formula & symmetry & case & functional & remark & result & experiment \\
\hline
AlGa$_2$N$_3$ & Imm2, orthorhombic & (100) facet, 6.3 Å film & GGA-PBE & - & electron affinity 3.76 eV & - \\
MgHg$_4$Te$_5$ & I$\bar{4}$m2, tetragonal & (100) facet, 6.9 Å film & GGA-PBE & - & ionization potential 4.91 eV & - \\
SiS$_2$ & - & freestanding sheet & HSEsol & - & electron affinity 2.80 eV & - \\
Ni2Ge & Pnma & Si substituting for Ge, 12.5% Si & GGA-PBE & - & lattice constant a 5.135 Å; lattice constant b 3.830 Å; lattice constant c 7.249 Å; mean distance from the doped site to its 10 nearest neighbours 2.448 Å; change in volume per atom -1.034 % & - \\
Sb$_2$POCl & P4/nmm, tetragonal & (100) facet, 5.8 Å film & GGA-PBEsol & - & density of states within about 0.2 eV of the Fermi level 0.185 states/eV per atom & - \\
fluorite-type PtAl2 & Fm-3m & - & GGA-PBEsol & - & highest zone-centre vibration of the computed cell 323.8 cm⁻¹ & - \\
C & Fmmm, orthorhombic & freestanding sheet, 1 layer & rev-vdW-DF2 & doubtful & work function 4.40 eV & C (graphene, P63/mmc): work function = 4.34 eV (monolayer, film) \\
CoNiSi$_2$ & Pmc2$_1$, orthorhombic & (010) facet, 5.7 Å film & GGA-PBEsol & - & surface energy 3.34 J/m² & - \\
TiSi & Cmmm, orthorhombic & H$_{\mathrm{i}}^{×}$, 32-atom cell & GGA-PBE & - & density of states within about 0.4 eV of the Fermi level 0.587 states/eV per atom & - \\
In$_3$Ga$_2$As$_5$ & Cm, monoclinic & (010) facet, 4.2 Å film & GGA-PBE & - & electron affinity 3.65 eV & - \\
chalcopyrite LiInTe$_2$ & - & Ni$_{\mathrm{Li}}$, 1 in 8 & GGA-PBE & - & net spin moment of the cell 1 μB; largest spin moment on one atom 0.771 μB & - \\
NbMoC2 & P-3m1 & - & r2SCAN+rVV10 & - & density of states within about 0.4 eV of the Fermi level 0.585 states/eV per atom & - \\